Simulation summary

Crystal; Symmetry; System; Theory; Remark; Result; expt.
HP3-silicon disulfide; -; -; DFT-PBEsol; -; average volume per atom 21.7 A^3/atom; volume = 21.34 Å³/atom (diffraction)
(11-20)-oriented ordered Ge0.25Si0.75 surface; R3m, rhombohedral; H-terminated 3.9 Å slab; RPBE; -; electron affinity χ 2.82 eV; -
gamma-lithium aluminate; -; -; DFT-PBEsol; -; hole effective mass (harmonic mean over directions) 2.511 m_0; -
AlGaF6; R-3; neutral Ga interstitial, 32-atom cell; DFT-r2SCAN; doubtful; "M_tot per cell 0.290 μB; largest atomic spin magnetic moment 0.029 μB"; -
sapphire (alumina); -; (0001)-oriented surface, d_slab = 4.4 Å; HSE06@PBE; -; IP 6.92 eV; -
(1 1 0)-oriented RuCuAl2 surface; P4/mmm, tetragonal; d_slab = 8.6 Å; DFT-PBE; -; work function 4.73 eV; -
ordered Al0.5Ga0.5Sb; P-4m2, tetragonal; -; DFT-PBEsol; -; "crystal density 4.877 g cm⁻³; mean nearest-neighbour (NN) spacing 2.656 Å; average distance from Ga to its 4 nearest neighbors 2.653 Å; average distance from Al to its 4 nearest neighbors 2.666 Å"; -
SnPt2S3Se3; P3m1, trigonal; neutral Pt vacancy (V_Pt) (next to 6 S), 36-atom cell, chemical potentials of the pure elements; r²SCAN+D3(BJ); -; defect formation energy 5.04 eV; -
AlInGa2S6; R3; neutral S vacancy (site 2 of 2), 30-atom cell, from the pure elements; PBEsol+D3(BJ); doubtful: it includes the strain energy of another functional's geometry; defect formation energy 2.91 eV; -
NbSb3O10; Cm, monoclinic; -; DFT-PBEsol; -; "crystal density 5.206 g cm⁻³; mean nearest-neighbour (NN) spacing 1.968 Å; lattice constant a 10.28 Å; b 3.914 Å; lattice parameter c 9.808 Å; β (conventional cell) 92.52 degrees"; -
(11-20)-oriented NiPt surface; P-6m2, hexagonal; d_slab = 9.4 Å; MEAM (force field); -; specific surface energy 2.03 J/m^2; -
WMo6; R-3; (11-20) surface, 17.6 Å film; DFT-PBEsol; -; "mean nearest-neighbour (NN) spacing 2.640 Å; film thickness (nucleus to nucleus) 16.38 Å; shortest interatomic distance 2.536 Å"; -
β-Sn3N4; P63/m; B substituting for Sn, 1 in 12; DFT-PBE; doubtful; calculated widest band gap in the vicinity of the Fermi level 0.335 eV; undoped Sn3N4 (γ, spinel, Fd-3m): band gap = 1.55 eV
ZrTiC2; R-3m; Sc substituting for Ti, 1 in 7; PET-OMAD-S (machine-learned potential); -; substitution energy E_sub 1.12 eV; -
GaAl2PAs2; P3m1, trigonal; neutral Ga vacancy (V_Ga), 24-atom cell, chemical potentials of the pure elements; DFT-PBEsol; -; defect formation energy 3.42 eV; -
Co2PtAl; I4/mmm, tetragonal; -; EAM (force field); -; bulk modulus 175 GPa; -
(11-20)-oriented SrCdAlSi2 surface; P3m1, trigonal; d_slab = 8.6 Å; DFT-PBE; -; work function 4.04 eV; -
Na2TaNbO6; R3, rhombohedral; -; DFT (LDA); doubtful: it includes the strain energy of another functional's geometry; formation enthalpy -2.89 eV atom⁻¹; -
(11-20)-oriented In2AlP2As surface; P3m1, trigonal; d_slab = 6.2 Å; HSE06@PBE; -; IP 5.71 eV; -
CdZnSeS; R3m; -; Stillinger-Weber (force field); -; average volume per atom 23.6 A^3/atom; -
ordered Zr0.25Ti0.75Si2; Amm2, orthorhombic; neutral Ti vacancy (V_Ti) (site 2 of 2), 36-atom cell, chemical potentials of the pure elements; r²SCAN+SOC; doubtful: it includes the strain energy of another functional's geometry; defect formation energy 2.93 eV; -
zinc-blende tin carbide; -; -; DFT (LDA); -; average volume per atom 15.6 A^3/atom; -
ordered Hf0.5Ti0.5N; P4/mmm, tetragonal; -; DFT (LDA); -; "lattice constant a 3.072 Å; lattice parameter c 4.343 Å"; -
wurtzite AlP; P63mc; (11-20) surface, 3.9 Å film; HSE06@PBE; -; IP 6.49 eV; -